Simulation summary

Within vdW-DF2, Zn2Cu2Ca3P4 (space group P-3m1) is found to have a mean atomic volume of 20.4 Å³/atom. When it is measured, the volume is 18.71 Å³/atom (diffraction).
Within DFT-r2SCAN, Co2PtNi (space group Pmmm) is found to have a mean atomic volume of 12.1 Å³/atom.
Within MACE-MPA-0 (machine-learned potential), YbCo2Ga2 (space group I4/mmm) (-2% biaxial strain in the (001) plane) is found to have a mean atomic volume of 16.1 Å³/atom.
Nb3TaAs2P2 (space group Cm) was studied in DFT-r2SCAN, where its mean atomic volume equals 16.7 Å³/atom.
Within DFT-r2SCAN, In8La2SrBa5 (space group I4/mmm) (+1% biaxial strain parallel to (100)) is found to have a mean atomic volume of 36.6 Å³/atom.
SnS2 (space group R-3m) was studied in DFT (LDA), where its mean atomic volume equals 21.9 Å³/atom.
Within N12, Ga4InN2As3 (space group R3m) (uniaxial strain ε = +2.4% along [11-20]) is found to have a mean atomic volume of 18.9 Å³/atom.
Within DFT-PBEsol, Ti4WNbSi2C8 (space group Pm) is found to have a mean atomic volume of 12.3 Å³/atom.